Computed values

Compound, Space group, Theory, Volume [Å³ per atom], measured
CaIrGaAl, C2/m, r2SCAN, 19.7, -
C10H22Cl2CuN2O8S2, P-1, r²SCAN+rVV10, 9.1, "volume = 9.43 Å³/atom (100 K, diffraction)"
Sc2CuZn, P4/mmm, r2SCAN, 17.7, -
NpOs2, Fd-3m, r2SCAN, 18.0, volume = 17.78 Å³/atom (diffraction)
ScCo2B4, Immm, r2SCAN, 8.7, -
La2Mg4RhPd, Amm2, r2SCAN, 23.4, -
Ni3Pt4Sb, I4/mmm, r2SCAN, 14.2, -
K2NiVSe4, Fddd, r²SCAN+rVV10, 26.5, -
Na3Cr3SiSe8, R-3m, r2SCAN, 21.7, -
Cu2NpCl6, P21/c, r²SCAN+U+rVV10, 24.1, -
ZrTi2Pd, P4/mmm, r2SCAN, 17.7, -
FeCoRhZn, F-43m, r2SCAN, 12.4, -
Tl4SeClF, P21/m, r²SCAN+rVV10, 28.3, -
Rb3V3O8, P-3m1, r²SCAN+U, 15.8, -
CsNaAgAs, P21/m, r²SCAN+rVV10, 31.5, -
Ba2N2Te, C2/m, r²SCAN+rVV10, 27.6, -
Sc3IrIn2, Cmmm, r2SCAN, 20.4, -
Cu2Fe3P6TeO24, P1, r²SCAN+U, 12.3, -
CuAs2F8, C2/m, r²SCAN+rVV10, 15.1, -
TbCd3, P63/mmc, r2SCAN, 23.2, volume = 23.12 Å³/atom (diffraction)
C9H4Br3N, P21/c, r²SCAN+rVV10, 13.6, -
Ti5WZn4, P4/mmm, r2SCAN, 15.6, -
La2Au5Si3, Ibam, r2SCAN, 20.3, -
Sr2CaTaO6, C2/m, r2SCAN, 14.4, -
RbFeMo2O8, P-3, r²SCAN+U, 17.2, -
Zr4C2Sb, Cmcm, r2SCAN, 17.3, -
YHfPt4Ga2, P-6m2, r2SCAN, 17.9, -
La2PtAg, P4/mmm, r2SCAN, 26.0, -
Y3NiIn5, P-62m, r2SCAN, 23.5, -
Ca6PdAg5, Cmmm, r2SCAN, 24.4, -
Sc3Co2RuSn3, P-62m, r2SCAN, 18.0, -
Y2Pd3AuSi4, P-4m2, r2SCAN, 17.3, -